First-principles data

Within r2SCAN meta-GGA, CaCuGeSe3 in P-6 is found to have an atomic volume of 23.5 Å³/atom.

tetragonal Fe<sub>3</sub>Co<sub>2</sub>Ni in P4/mmm, tetragonal (biaxially strained by +1.5% in the (001) plane) was studied in PET-OMat-S (machine-learned potential), where its atomic volume equals 11.5 Å³/atom.

tetragonal Fe<sub>3</sub>SSe<sub>2</sub> in P4/nmm, tetragonal was studied in rev-vdW-DF2, where its atomic volume equals 17.4 Å³/atom.

tetragonal Pb<sub>3</sub>SnSe<sub>4</sub> in P4/mmm, tetragonal was studied in DFT (PBE), where its atomic volume equals 29.5 Å³/atom.

PbSn in F222 was studied in DFT (PBEsol), where its atomic volume equals 29.1 Å³/atom.

CaCdHg6S8 in P-42m was studied in DFT-LDA, where its atomic volume equals 25.3 Å³/atom.

Within r2SCAN meta-GGA, GaAl2BN4 in Pmm2 is found to have an atomic volume of 9.5 Å³/atom.

rhombohedral Ti₄MoCN₄ in R3m, #160 was studied in DFT (PBE), where its atomic volume equals 9.8 Å³/atom.

Within DFT (PBEsol), tetragonal LaNi<sub>2</sub>Ge<sub>2</sub> in I4/mmm, tetragonal is found to have an atomic volume of 16.9 Å³/atom.

monoclinic Mo<sub>6</sub>C<sub>5</sub> in C2/m, monoclinic (biaxially strained by -0.8% in the (001) plane) was studied in PET-MAD-S 1.6 (machine-learned potential), where its atomic volume equals 11.3 Å³/atom.

Within DFT (PBEsol), tetragonal PbZnSiSe<sub>4</sub> in I-4, tetragonal is found to have an atomic volume of 28.2 Å³/atom.

trigonal ordered W<sub>0.5</sub>Mo<sub>0.5</sub>N in P-3m1, trigonal was studied in DFT (PBE), where its atomic volume equals 10.1 Å³/atom.

zincblende niobium nitride was studied in PW91, where its atomic volume equals 13.5 Å³/atom. Experiment gives NbN (Fm-3m) a volume of 10.47 Å³/atom (diffraction).

Within DFT (PBEsol), Cu2SnS3 in Cm (-1% uniaxial strain along [100]) is found to have an atomic volume of 19.6 Å³/atom. Experiment gives unstrained Cu2SnS3 (Cc) a volume of 20.11 Å³/atom (diffraction).

Within PET-OMAD-S (machine-learned potential), orthorhombic Cu<sub>2</sub>TaNbS<sub>6</sub> in Pmc2<sub>1</sub>, orthorhombic (+1.6% uniaxial deformation along [010]) is found to have an atomic volume of 19.1 Å³/atom.

Within PET-OMat-S (machine-learned potential), tetragonal TaNiAl<sub>2</sub> in I4/mmm, tetragonal is found to have an atomic volume of 14.9 Å³/atom.